Calculated properties

r²SCAN gives La₃Rh₉Sn₃Si₂ (P6̄2m, No. 189) a mean atomic volume of 17.8 A^3/atom.
r²SCAN gives La₃CoGe (P2₁/m, No. 11) a mean atomic volume of 27.0 A^3/atom.
r²SCAN gives Au₈Zn₂Sb (C2/m, No. 12) a mean atomic volume of 17.9 A^3/atom.
r²SCAN predicts that HfTiPdCu (P4mm, No. 99) has a mean atomic volume of 16.1 A^3/atom.
r²SCAN predicts that Y3Sc3IrSi2 (P-62m) has a mean atomic volume of 22.6 A^3/atom.
r²SCAN+U predicts that ZrTaVO₆ (P4₂nm, No. 102) has a mean atomic volume of 11.7 A^3/atom.
r²SCAN+rVV10 predicts that C₈H₇BrO₃ (P2₁/c, No. 14) has a mean atomic volume of 10.3 A^3/atom.
r²SCAN+rVV10 gives Cs5OBrCl2 (Immm) a mean atomic volume of 40.4 A^3/atom.
r²SCAN+rVV10 predicts that SiAsPo₃ (R3̄, No. 148) has a mean atomic volume of 31.7 A^3/atom.
r²SCAN gives Ca₂PdZn₅ (Cmcm, No. 63) a mean atomic volume of 19.3 A^3/atom.
r²SCAN predicts that FeRu₂Ir₃ (P2₁/m, No. 11) has a mean atomic volume of 13.7 A^3/atom.
r²SCAN predicts that Ba₂Mo₃As₃ (P6̄m2, No. 187) has a mean atomic volume of 24.3 A^3/atom.
r²SCAN+rVV10 predicts that UIBr₆ (C2/m, No. 12) has a mean atomic volume of 39.3 A^3/atom.
r²SCAN predicts that ScCuGa (C2/m, No. 12) has a mean atomic volume of 16.4 A^3/atom.
r²SCAN gives V3AuC2 (P63/mmc) a mean atomic volume of 11.3 A^3/atom.
r²SCAN+rVV10 gives Tl₂Zn₂PuTe₄ (C2/m, No. 12) a mean atomic volume of 31.0 A^3/atom.
r²SCAN predicts that ZnCrN2 (Pna21) has a mean atomic volume of 11.2 A^3/atom.
r²SCAN+rVV10 gives Cs4Au2BiAs (Amm2) a mean atomic volume of 38.9 A^3/atom.
r²SCAN+rVV10 gives Pb2AcUS6 (R3) a mean atomic volume of 28.7 A^3/atom.
r²SCAN gives ScCuZn (P6̄m2, No. 187) a mean atomic volume of 16.2 A^3/atom.
r²SCAN gives Ra2CuPoO6 (I4/mmm) a mean atomic volume of 15.0 A^3/atom.
r²SCAN gives Hf₂ZrZnN (Cmcm, No. 63) a mean atomic volume of 16.5 A^3/atom.
r²SCAN gives CaLa₂Au (P4mm, No. 99) a mean atomic volume of 32.4 A^3/atom.
r²SCAN predicts that CuAl₅Se₈ (P4̄2m, No. 111) has a mean atomic volume of 23.8 A^3/atom.
r²SCAN predicts that Sr₂ScVO₆ (Fm3̄m, No. 225) has a mean atomic volume of 12.2 A^3/atom.
r²SCAN gives Ni₃B (I4̄, No. 82) a mean atomic volume of 9.1 A^3/atom. In experiments on Ni3B (Pnma), the volume is 9.48 Å³/atom (293 K, diffraction).
r²SCAN gives GdYAg₂O₄ (P3̄m1, No. 164) a mean atomic volume of 16.9 A^3/atom.
r²SCAN gives LaGa₂Ge (P4/mmm, No. 123) a mean atomic volume of 22.0 A^3/atom.
r²SCAN predicts that La₈Rh₅Ir (I4̄, No. 82) has a mean atomic volume of 26.0 A^3/atom.
r²SCAN+U gives Be₂MnF₆ (C2/c, No. 15) a mean atomic volume of 11.9 A^3/atom.
r²SCAN gives MgNi₆Al₅ (Immm, No. 71) a mean atomic volume of 12.0 A^3/atom.
r²SCAN predicts that Sc2Si (P-62m) has a mean atomic volume of 20.3 A^3/atom.